Calculated properties

When K2LiAlH6 (Fm-3m) is calculated with r2SCAN (remark: without LO-TO splitting), the highest-frequency Γ mode without LO–TO splitting is 1518 cm-1.
We ran HSE06 on tetragonal NbTiGe (I4/mmm) (remark: without LO-TO splitting) and found that its highest-frequency Γ mode without LO–TO splitting is 317 cm-1.
We ran MACE-MPA-0 (machine-learned potential) on tetragonal CrMo₂Ti (P4/mmm) (remark: without LO-TO splitting) and found that its highest-frequency Γ mode without LO–TO splitting is 266 cm-1.
We ran PBEsol on Ba4SiGeS4Se4 (Pm) (-1.5% uniaxial strain along [010]) (remark: without LO-TO splitting) and found that its highest-frequency Γ mode without LO–TO splitting is 516 cm-1.
We ran LDA on rutile GeO₂ (P4₂/mnm) (remark: without LO-TO splitting) and found that its highest-frequency Γ mode without LO–TO splitting is 840 cm-1. When it is measured, the highest zone-centre phonon is 870 cm⁻¹ (rutile, B2g Raman).
When hexagonal VSTe (P-6m2) is calculated with rVV10 (remark: without LO-TO splitting), the highest-frequency Γ mode without LO–TO splitting is 352 cm-1.
When hexagonal Li₂Hf (P6/mmm) is calculated with PBEsol (remark: without LO-TO splitting), the highest-frequency Γ mode without LO–TO splitting is 388 cm-1.
When orthorhombic B₅N₃PAs (Imm2) (under biaxial strain of +4.5% in the (100) plane) is calculated with r2SCAN (remark: without LO-TO splitting), the highest-frequency Γ mode without LO–TO splitting is 978 cm-1.
We ran r2SCAN on rhombohedral MgGeO₃ (R32) (remark: without LO-TO splitting) and found that its highest-frequency Γ mode without LO–TO splitting is 733 cm-1. Experimentally, MgGeO3 (R-3) has a highest zone-centre phonon of 722 cm⁻¹ (powder, Raman and infrared spectroscopy).
We ran HSE06 on orthorhombic Sr₃BaS₄ (Cmmm) (remark: without LO-TO splitting) and found that its highest-frequency Γ mode without LO–TO splitting is 253 cm-1.
We ran PBEsol on Sc3Ti3Ru2Al4 (I4/mmm) (+4.5% shear strain between [100] and [001]) (remark: without LO-TO splitting) and found that its highest-frequency Γ mode without LO–TO splitting is 363 cm-1.
We ran HSE06 on trigonal TaSi₂C₃ (P3m1) (uniaxial [0001] strain of +2%) (remark: without LO-TO splitting) and found that its highest-frequency Γ mode without LO–TO splitting is 787 cm-1.